First-principles data

* NaBiS2 (space group P-6m2): DFT (r2SCAN) enthalpy of formation -0.53 eV per atom
* CuNi4GaSe8 (space group F-43m), +1.5% biaxial strain in the (110) plane, other dimensions held: DFT (PBEsol) mean density of states in a window of roughly ±0.4 eV centred on E<sub>F</sub> 0.592 states/eV per atom, ΔE vs. the undeformed cell 4.561 meV/atom
* cubic manganese orthotitanate (Mn<sub>2</sub>TiO<sub>4</sub>) (space group #227), same cell size and shape as Fe<sub>2</sub>TiO<sub>4</sub>: DFT (PBEsol) mean density of states in a window of roughly ±0.4 eV centred on E<sub>F</sub> 0.268 states/eV per atom, spin polarisation near the Fermi level 16.80 %
* MnNi3 (space group P4/mmm): DFT (PBE) atomic volume 11.2 Å³ per atom [observed: MnNi3 (Pm-3m): volume = 11.60 Å³/atom (diffraction)]
* monoclinic PdCrO<sub>2</sub> (space group #12): DFT (LDA) (remark: doubtful: the average over energy may be far from the value at the Fermi level itself, and can even change the other way) mean density of states in a window of roughly ±0.4 eV centred on E<sub>F</sub> 0.401 states/eV per atom
* Heusler MnFe<sub>2</sub>Al, same cell size and shape as MnFe<sub>2</sub>Si: DFT (LDA) magnetization M 0.50 μB/atom [observed: unstrained MnFe2Al (Fm-3m): saturation moment per atom = 0.3425 μB (2 K, spontaneous magnetization)]
* GeSi15 (space group Amm2): PBE0@PBE calculated electronic band gap 1.69 eV
* orthorhombic Fe<sub>3</sub>CoPt<sub>4</sub>Ni<sub>4</sub> (space group #25), +1% uniaxial strain parallel to [100]: DFT (PBE) atomic volume 13.0 Å³ per atom
* tetragonal W<sub>2</sub>Al (space group #136): EAM (force field) atomic volume 16.5 Å³ per atom
* monoclinic ordered Ta<sub>0.5</sub>Nb<sub>0.5</sub>C (space group #8): DFT (PBE) enthalpy of formation -0.65 eV per atom
* Ba3CdF8 (space group Pm): DFT (PBEsol) effective mass of electrons 0.65 m_0
* rhombohedral ScBi<sub>2</sub>FeO<sub>6</sub> (space group #146), +2% equibiaxial strain in (0001): PBEsol+U atomic volume 13.2 Å³ per atom
* hexagonal ordered WS<sub>1.5</sub>Te<sub>0.5</sub> (space group #187), P3m1 configuration, 15% heteroatomic pairs: vdW-DF-cx (remark: doubtful: it includes the strain energy of another functional's geometry) enthalpy of formation -0.69 eV per atom
* orthorhombic Ba<sub>3</sub>ZrTi<sub>2</sub>O<sub>9</sub> (space group #25), +3.6% equibiaxial strain in (001): GLLB-SC (remark: doubtful) hole effective mass (harmonic mean over directions) 1.547 m_0
* Ga2AlSb3 (space group Imm2), at 3 GPa: DFT (PBE) (remark: without LO-TO splitting) highest Γ-point phonon frequency 324 1/cm
* orthorhombic CuCrSiO<sub>4</sub> (space group #62): PBE+U largest local magnetic moment (spin contribution) 3.070 μ_B
* rhombohedral LaScY<sub>2</sub>O<sub>6</sub> (space group #146): SevenNet-0+D3(BJ) (machine-learned potential) bulk modulus K 139 GPa
* Ni3Pt2Mn (space group P4/mmm): DFT (PBEsol) spin polarisation near the Fermi level -17.21 %, largest local magnetic moment (spin contribution) 3.338 μ_B
* monoclinic MoIrGe<sub>2</sub> (space group #4), -2.4% equibiaxial strain in (001): DFT (r2SCAN) a-axis lattice constant 4.814 Å, b lattice parameter 4.725 Å, unit-cell edge length c 5.309 Å, density 11.92 g/cm^3, mean nearest-neighbour distance 2.467 Å, minimum first-shell distance around Mo 2.499 Å
* cubic Ba<sub>2</sub>MnMoO<sub>6</sub> (space group #225): DFT (PBEsol) largest local magnetic moment (spin contribution) 3.544 μ_B [observed: ordered moment = 3.87 μB (for Mn, in a non-collinear model, at 1.5 K, by neutron diffraction, on a powder)]
* CdCl2-type nickelous chloride: PBE+D3(BJ) magnetization M 0.67 μB/atom
* IrCo4Si10 (space group I4/mmm): DFT (PBE) mean density of states in a window of roughly ±0.4 eV centred on E<sub>F</sub> 0.360 states/eV per atom
* SnV<sub>2</sub>S<sub>6</sub>, atomically thin sheet: DFT (r2SCAN) mean density of states in a window of roughly ±0.2 eV centred on E<sub>F</sub> 0.581 states/eV per atom, spin polarisation near the Fermi level 99.35 %, largest local magnetic moment (spin contribution) 1.206 μ_B
* lonsdaleite germanium, at p = 3 GPa: GFN1-xTB (tight binding) (remark: without LO-TO splitting) highest Γ-point phonon frequency 248 1/cm [observed: Ge (4-layer polytype, P63/mmc) at ambient pressure: highest zone-centre phonon = 299 cm⁻¹ (powder, Raman)]